Simulation summary

## tetragonal holmium pyrogermanate (Ho₂Ge₂O₇) (P4₁2₁2)
r2SCAN meta-GGA results
remark: 4f levels left out
theoretical energy band gap: 4.64 eV

## orthorhombic rubidium germanium bromide (RbGeBr₃) (Pna2₁)
an optimally tuned hybrid with spin-orbit coupling results
theoretical energy band gap: 3.45 eV
expt.: RbGeBr3 (perovskite): band gap 2.74 eV

## double perovskite Cs2AgAsCl6 (Fm-3m)
HSE06+D3 results
theoretical energy band gap: 2.09 eV

## monoclinic AgWO₃(OH)·H₂O (P2₁)
HSE06 hybrid DFT results
theoretical energy band gap: 3.29 eV

## hexagonal TiMoNi₆ (P6̄m2)
r2SCAN meta-GGA results
theoretical energy band gap: 0.00 eV

## orthorhombic Li₂MgSnSe₄ (Pmn2₁)
HSE06 hybrid DFT results
theoretical energy band gap: 2.64 eV
expt.: band gap 2.62 eV (orthorhombic diamond-like, powder, 300 K, UV-vis-NIR diffuse reflectance)

## hexagonal LiAgC₂ (P6̄m2)
HSE06 hybrid DFT results
theoretical energy band gap: 2.16 eV

## cubic rubidium selenide
HSE06 hybrid DFT results
theoretical energy band gap: 2.67 eV

## orthorhombic GeOsS (Pmn2₁)
r2SCAN meta-GGA results
theoretical energy band gap: 0.88 eV

## orthorhombic NaScTi₂O₆ (Pmn2₁)
DD-r²SCANH results
theoretical energy band gap: 4.56 eV

## orthorhombic Mg₂HgTe₃ (Imm2)
G0W0 with spin-orbit coupling results
theoretical energy band gap: 2.25 eV

## tetragonal vanadyl arsenate (VO(AsO₄)) (P4/n)
r2SCAN meta-GGA results
theoretical energy band gap: 2.39 eV